Computed values

C₄H₆N₈O₄ (Fdd2); r²SCAN+rVV10; volume per atom: 9.0 A^3/atom; vs observed: volume 9.44 Å³/atom (295 K, diffraction)
Sr₂ZnIn (P4/mmm); DFT (r2SCAN); volume per atom: 31.4 A^3/atom
RbSnI2Br (P21/m); r²SCAN+rVV10; volume per atom: 42.6 A^3/atom
SrFe₁₂B₆ (R-3m); DFT (r2SCAN); volume per atom: 10.8 A^3/atom